{"formula": "WSnS4", "sg": "P2/m", "xc": "r2SCAN+rVV10", "calculated band gap [eV]": 0.00}
{"formula": "Nb2ZrRe", "sg": "P2/m", "xc": "PBEsol", "theoretical density [g/cc]": 11.06, "average nearest-neighbor distance ⟨d_NN⟩ [Å]": 2.736, "a-axis lattice constant [Å]": 2.907, "b lattice parameter [Å]": 4.539, "c lattice constant [Å]": 5.383, "β (conventional cell) [degrees]": 101.7}
{"formula": "FeIrP", "sg": "Amm2", "xc": "PBE", "theoretical density [g/cc]": 12.04, "average nearest-neighbor distance ⟨d_NN⟩ [Å]": 2.258, "a-axis lattice constant [Å]": 3.667, "b lattice parameter [Å]": 10.52, "c lattice constant [Å]": 5.984, "average first-shell bond length around the Ir site [Å]": 2.675}
{"formula": "fluorite-type nickel disilicide", "case": "+1.5% biaxial strain parallel to (001)", "xc": "PBE", "calculated band gap [eV]": 0.00}
{"formula": "InB3N4", "sg": "P-43m", "xc": "GFN1-xTB (tight binding)", "electron band mass [m₀]": 0.65}
{"formula": "MoSe2 (molybdenum diselenide)", "case": "2D sheet, isotropic in-plane strain of -0.5%", "xc": "HSE06@PBE", "ionization energy [eV]": 5.37}
{"formula": "SnGeSi2O8", "sg": "Imm2", "xc": "MACE-MPA-0 (machine-learned potential)", "remark": "without LO-TO splitting", "highest optical phonon frequency at Γ [cm-1]": 872}
{"formula": "SnSiO4", "sg": "I-4", "xc": "PBEsol", "V/N [Å³/atom]": 17.9}
{"formula": "Sn4Ge7Si", "sg": "P3m1", "case": "+1.6% biaxial strain parallel to (0001)", "xc": "r2SCAN+rVV10", "D(E) averaged from about 0.4 eV below to about 0.4 eV above E_F [states/eV per atom]": 0.105}
{"formula": "SnGeSiN4", "sg": "Pm", "case": "under biaxial strain of -3.6% in the (100) plane, other dimensions fixed", "xc": "PBEsol", "electron band mass [m₀]": 0.34}
{"formula": "MgCdSn2O6", "sg": "R3", "case": "-1% biaxial strain parallel to (0001)", "xc": "PBE", "hole conductivity effective mass (directional harmonic mean) [m₀]": 2.265, "total energy per atom referenced to zero strain [meV atom⁻¹]": 2.740, "mean in-plane normal stress in the tension-positive convention [GPa]": -3.228}
{"formula": "Pb2CaMoO6", "sg": "Fm-3m", "xc": "WC", "remark": "doubtful", "hole conductivity effective mass (directional harmonic mean) [m₀]": 1.897}
{"formula": "Ge3Si3N8", "sg": "P-6", "xc": "PBE", "calculated band gap [eV]": 3.29}
{"formula": "PdAu", "sg": "R-3m", "case": "+0.75% biaxial strain parallel to (0001)", "xc": "BLYP", "V/N [Å³/atom]": 17.9}
{"formula": "SrTiO3 (strontium titanate)", "sg": "R3m", "xc": "PBE", "remark": "doubtful", "hole conductivity effective mass (directional harmonic mean) [m₀]": 1.206}
{"formula": "ZnS (zinc sulfide)", "sg": "P3m1", "case": "+0.8% strain applied along the [1-100] axis", "xc": "PET-OMat-S (machine-learned potential)", "total energy per atom referenced to zero strain [meV atom⁻¹]": 0.404, "uniaxial stress σ (positive in tension) [GPa]": 0.777}
{"formula": "IrSb3 (iridium triantimonide)", "sg": "Im-3", "xc": "PBE", "isotropic shear modulus μ (Hill approximation) [GPa]": 60.16, "modulus of elasticity (Hill average) [GPa]": 149.9, "C11 [GPa]": 195.4, "C12 [GPa]": 49.62, "C44 [GPa]": 52.91, "polycrystalline Poisson's ratio ν (Hill average)": 0.246}
{"formula": "dhcp palladium", "xc": "EAM (force field)", "C44 [GPa]": 38.54}
{"formula": "Na2AgSn", "sg": "P63/mmc", "case": "+1.5% strain applied along the [0001] axis", "xc": "PET-MAD-S 1.6 (machine-learned potential)", "V/N [Å³/atom]": 26.0}
{"formula": "TaMoNbWN4", "sg": "Pmm2", "case": "strained +1.5% in shear between [100] and [010]", "xc": "r2SCAN", "calculated band gap [eV]": 0.00}
{"formula": "Au (gold)", "sg": "Fm-3m", "xc": "revPBE", "D(E) averaged from about 0.2 eV below to about 0.2 eV above E_F [states/eV per atom]": 0.294, "Fermi-surface average of v_F [10⁵ m/s]": 13.26, "isotropic shear modulus μ (Hill approximation) [GPa]": 16.61, "modulus of elasticity (Hill average) [GPa]": 47.73, "C11 [GPa]": 139.6, "C12 [GPa]": 119.7, "experiment": "shear modulus = 27 GPa, Young's modulus = 79 GPa (fcc), C11 = 186 GPa (fcc), C12 = 157 GPa (fcc, single crystal, 298 K)"}
{"formula": "GeTiO3", "sg": "P4mm", "xc": "PBEsol", "V/N [Å³/atom]": 12.3}
{"formula": "LaFe4Ni5In2", "sg": "P4/mbm", "xc": "PBE", "a-axis lattice constant [Å]": 8.465, "c lattice constant [Å]": 4.877}
{"formula": "ZrSi5N8", "sg": "I-4", "xc": "PET-OMat-S+D3(BJ) (machine-learned potential)", "C11 [GPa]": 36.27, "C12 [GPa]": 491.2, "C13 [GPa]": 180.3, "C33 [GPa]": 247.3, "C44 [GPa]": 114.8}